DFT results

formula & space group & system & functional & remark & formation energy per atom [eV atom⁻¹] & experiment \\
\hline
Y6Al3O2 & I4/mmm & - & r2SCAN meta-GGA & - & -1.36 & - \\
Cd₄PbSSe₄ & R3m & - & r2SCAN meta-GGA & - & -0.66 & - \\
Fe₂MnNb₃ & P4/mmm & - & SevenNet-l3i5 (machine-learned potential) & - & -0.13 & - \\
MnGa6 & Cmcm & - & MACE-MPA-0 (machine-learned potential) & - & -0.06 & - \\
InSeSn & R3̄m & - & DFT-LDA & - & -0.27 & - \\
Cu₃Sb & P6₃/mmc & - & PET-OMAD-S (machine-learned potential) & - & 0.06 & Cu3Sb (phase not stated): formation enthalpy -2.5 kcal/mol (298 K) \\
ordered Cd₀.₈Zn₀.₂S & I4̄m2 & - & DFT-LDA & - & -0.71 & - \\
Ta4HfW5 & P4/mmm & - & r2SCAN meta-GGA & - & -0.03 & - \\
Cd₅MgS₃Se₃ & P3m1 & - & SevenNet-l3i5 (machine-learned potential) & - & -0.74 & - \\
Bi₂Te₃ & Fmm2 & - & PET-OMAD-S (machine-learned potential) & doubtful: it includes the strain energy of another functional's geometry & -0.20 & Bi2Te3 (R-3m): formation enthalpy -17.9 kcal/mol (298 K, EMF) \\
Hf₂KLaO₆ & Amm2 & Amm2 starting geometry & r2SCAN meta-GGA & - & -3.65 & - \\
Ga₂Y & Cmcm & - & DFT (PBEsol) & - & -0.47 & Ga2Y (P6/mmm): formation enthalpy -204 kJ/mol (give or take 0.024, by direct synthesis calorimetry) \\